SrCaMg₄O₆ (C2/m, no. 12), biaxially strained by +1.5% in the (001) plane, cell otherwise fixed by rigid-ion Morse (force field) → E(ε) − E(0) 4.847 meV atom⁻¹, average of the two in-plane principal stresses (tension taken as positive) 4.166 GPa
Ta₂ZnC (R3̄m, no. 166) by PET-OMAD-S (machine-learned potential) → enthalpy of formation -0.4 eV atom⁻¹
ordered Hg₀.₂Mg₀.₈S (I4̄, no. 82), uniaxially strained by +1.5% along [110] by CHGNet 0.3.0 (machine-learned potential) → E(ε) − E(0) 0.307 meV atom⁻¹, σ (uniaxial, tension positive) 0.204 GPa
Ca₃Sc₃Sn₂TaO₁₄ (P321, no. 150) by PBEsol → calculated minimum direct band gap 2.909 eV
SbCl5 (P21/c) by HSE06+D3 → volume per atom 30 A^3/atom; vs measured: volume 27.27 Å³/atom (diffraction)
ZnO₂ (I4₁/amd, no. 141) by TPSS (remark: doubtful: it includes the strain energy of another functional's geometry) → total energy with respect to the Pa3̄ structure 557.0 meV atom⁻¹
Zn3InAlTe6 (R3) by LDA → me* 0.14 m_0
BaAg₄Sb₂ (R3̄m, no. 166) by r²SCAN → length of lattice vector a 4.780 angstrom, lattice parameter c 26.36 angstrom, density 7.760 g/cm3, avg. NN distance rNN 2.921 angstrom
WMo₃S₂Te₆ (Imm2, no. 44) by rev-vdW-DF2 → enthalpy of formation -0.4 eV atom⁻¹
Ba₂PtCu (Amm2, no. 38) by PET-OMAD-S (machine-learned potential) → volume per atom 29 A^3/atom
PbPdPt2O6 (Cmmm) by r²SCAN → volume per atom 13 A^3/atom
Cd₇HgSe₇Te (P3m1, no. 156) by PET-OMat-S (machine-learned potential) → Hill shear modulus 15.01 GPa, E_Hill 40.22 GPa, elastic modulus C11 62.53 GPa, elastic modulus C12 34.01 GPa, elastic modulus C13 28.09 GPa, elastic modulus C33 71.67 GPa
Ti₄PtNiAl₆ (Imm2, no. 44), biaxial ε∥ = +1%, (001) plane by r²SCAN → longest Ti–neighbour distance in the first coordination sphere 2.944 angstrom, strain component in the direction normal to (001) -0.872 %
Mn₄Co₂PbSi (P4̄m2, no. 115) by r²SCAN (remark: doubtful: it includes the strain energy of another functional's geometry) → enthalpy of formation 0.2 eV atom⁻¹
Sc₄TaCd₅ (P4/mmm, no. 123) by r²SCAN → volume per atom 21 A^3/atom
Cu3Ti-type Cu₃Sn by r2SCAN+SOC → DOS within ~0.2 eV of EF 0.259 states/eV per atom